Computed values

wolframite-type NbInO₄ / HSE06 hybrid DFT / calculated least direct gap: 5.02 eV / density: 6.26 g/cm³ / energy above competing phases: -44 meV/atom
Ga₆Pt₆NiSc₄ in No. 229 / r2SCAN meta-GGA / net moment: 0.00 μB/atom
SrCuMn2O6 in Cmmm / r2SCAN+U / volume: 10.8 Å³/atom
Lu₂C₃N₆ in No. 155 / DFT (PBE) / calculated least direct gap: 3.69 eV
YScO3 in Pnma / DFT (PBE) / energy of formation: -3.53 eV/atom
HfLiRbO₃ in No. 63 / r2SCANh / volume: 14.1 Å³/atom
brucite (MgO₂H₂) / rVV10 / volume: 8.2 Å³/atom; vs measured: volume 8.15 Å³/atom (diffraction)
TlP6Cl in Cm / HSE06 hybrid DFT / calculated least direct gap: 1.75 eV
ScCsO₂ in No. 194 / HSE06 hybrid DFT / calculated least direct gap: 4.39 eV / density: 5.43 g/cm³ / energy above competing phases: 145 meV/atom
MgS in No. 216 / HSE06 hybrid DFT / calculated band gap: 4.59 eV
GaIrSe in Pmn21 / r2SCAN meta-GGA / density: 10.67 g/cm³ / energy above competing phases: 91 meV/atom / cohesive energy: 4.57 eV/atom
K6Na2OSe in Fm-3m / r2SCAN meta-GGA / net moment: 0.00 μB/atom